Calculated properties

[LDA+U] FeCuO₃ (R3̄) (remark: not the ground state): largest local spin magnetic moment μ_spin = 3.502 μ_B
[r²SCAN] 2H-tantalum diselenide (P6₃/mmc), point defect Sr(Ta), 1-in-8 replacement (remark: doubtful: the cells may differ in a second way, such as a distortion that only some of them made, so their differences needn't come from the stated change): DOS near EF (about ±0.4 eV) = 0.562 states/eV per atom
[PBEsol] CaAg₂Ga(100) (Pnma), film thickness 11.6 Å: surface energy σ = 0.98 J m⁻²
[GW (G0W0@r²SCAN)] ordered Cd₀.₂Zn₀.₈O (Imm2), point defect As(O) (next to 2 Cd and 2 Zn), 1-in-15 replacement (remark: doubtful): calculated widest band gap in the vicinity of the Fermi level = 0.761 eV, calculated HOMO-LUMO gap = 0.761 eV
[PBEsol] Sc3RhAl3Sn2, (10-10) film, about 12 Å thick (on the ordered crystal's own axes): work function = 3.72 eV
[PBEsol] Sn₂SiGe₃(100) (I4̄m2), 6.3 Å thick hydrogen-passivated film: calculated band-gap energy = 0.81 eV
[r²SCAN] Zr₃Ag₅(110) (P4/mmm), film thickness 11.8 Å: DOS near EF (about ±0.2 eV) = 0.619 states/eV per atom
[rMS-RPBEl] Ta2Se (P4/nmm), Zr substituting for Ta (14-fold site), 1 in 16 (remark: doubtful: it includes the strain energy of another functional's geometry): substitutional energy = 0.17 eV
[WC] TaPt₂, (001)-oriented film, thickness ≈ 8 Å, indexed as {11-20} in the underlying hexagonal cell: DOS near EF (about ±0.2 eV) = 0.508 states/eV per atom
[HSE06+D3] Zr₄N₄BrClI₂ (Fmm2): calculated band-gap energy = 2.30 eV
[AM05] Al₅Sb₃Te₃ (Pmm2), point defect Te(Sb)⁰ (site 2 of 2), 44-atom supercell, referenced to the pure elements (remark: doubtful: it includes the strain energy of another functional's geometry): ΔEf = 0.64 eV
[HSE06] Cu3Ge (Pm-3m), (311) surface, 11.0 Å film: calculated band-gap energy = 0.00 eV
[PBEsol] Cs3RbAg2PAs (Pm): orientationally averaged effective hole mass (harmonic average) = 1.198 mₑ, mixing energy relative to Cs₄Ag₂PAs and Rb₄Ag₂PAs in the Amm2 structure = 2.670 meV/atom
[SevenNet-0+D3(BJ) (machine-learned potential)] GeSiN2O (Pmm2), P substituting for N (next to 1 Ge and 2 Si), 1 in 16: substitutional energy = 3.32 eV
[HSE06] MgY6Ru5 (Immm), (001) surface, 7.2 Å film (remark: doubtful: it includes the strain energy of another functional's geometry): surface energy σ = 1.75 J m⁻²
[PBEsol] MnFe₃Si₄ (R3), point defect Ga(Si) (next to 6 Fe, 1 Mn and 6 Si), 1-in-16 replacement: DOS near EF (about ±0.4 eV) = 0.875 states/eV per atom, spin polarisation near the Fermi level = -10.32 %, total spin moment ms of the cell = 4.754 μ_B, largest local spin magnetic moment μ_spin = 0.658 μ_B
[vdW-DF-cx] Ag₂Cu₃(101̄1) (R3̄m), film thickness 9.4 Å: work function = 4.22 eV
[r²SCAN] HfNb₂N (P4/nmm): cell parameter a = 3.276 angstrom, unit-cell parameter c = 11.24 angstrom, D_calc = 10.41 g cm⁻³, average nearest-neighbor distance = 2.329 angstrom, minimum interatomic distance = 2.171 angstrom
[r²SCAN] TiNiCu₄Al₂ (Pmmm), point defect Ge(Al) (next to 2 Al, 8 Cu and 2 Ti), +1% equibiaxial strain parallel to (010), a {100} plane of the underlying tetragonal lattice, Ge doping level 12.5%: DOS near EF (about ±0.4 eV) = 0.539 states/eV per atom
[HSEsol] La₂Pd₄InAl₃ (C222): DOS near EF (about ±0.4 eV) = 0.548 states/eV per atom
[AM05] Sr₂ZnSb₂ (Ibam) (remark: doubtful: it includes the strain energy of another functional's geometry): formation energy per atom = -0.85 eV per atom
[CAM-B3LYP] K₄PbF₆ (R3̄c): calculated widest band gap in the vicinity of the Fermi level = 9.070 eV, calculated HOMO-LUMO gap = 9.070 eV
[r²SCAN+SOC] UTcC2 (Pnma): DOS near EF (about ±0.4 eV) = 1.125 states/eV per atom
[r²SCAN-L] Ga2SSeTe (Cc), (010) surface, 10.3 Å film: electron affinity = 4.24 eV
[r²SCAN+rVV10+SOC] SrMgZn(100) (P4/nmm), film thickness 9.0 Å (remark: doubtful): DOS near EF (about ±0.2 eV) = 0.725 states/eV per atom
[SevenNet-l3i5 (machine-learned potential)] W₃SeO₁₂ (R3̄): incompressibility = 77 GPa
[TPSS] MoSSe (P3m1), point defect As(Se) (site 1 of 3), x_As = 8.33% (remark: doubtful: the moment doesn't fit the electron count, so bands are partly filled on this k-mesh): calculated widest band gap in the vicinity of the Fermi level = 0.310 eV, calculated HOMO-LUMO gap = 0.000 eV; vs measured: MoSSe (Janus 1H monolayer, P3m1): optical gap 1.75 eV (monolayer, 77 K, photoluminescence)
[vdW-DF-C09] Ba₂SrCaTe₄ (P2/m): calculated widest band gap in the vicinity of the Fermi level = 1.871 eV, calculated HOMO-LUMO gap = 1.871 eV
[PBEsol] Ti₂MnFeRh₂Al₂ (P4̄m2), point defect Mn(Rh)⁰ (site 1 of 2), 32-atom supercell, referenced to the pure elements: ΔEf = 1.33 eV
[r²SCAN] MgYPt2 (Fm-3m): DOS near EF (about ±0.2 eV) = 0.459 states/eV per atom, mean carrier speed at the Fermi energy = 8.004 10⁵ m/s
[HSE06] RhPd₃Ge₄ (Pm), point defect Pdᵢ⁰, 32-atom supercell, referenced to the pure elements (remark: doubtful: it includes the strain energy of another functional's geometry): ΔEf = 0.57 eV
[r²SCAN] FrTl2F7 (Cmmm), neutral Tl vacancy, 30-atom cell: calculated widest band gap in the vicinity of the Fermi level = 1.315 eV, calculated HOMO-LUMO gap = 0.373 eV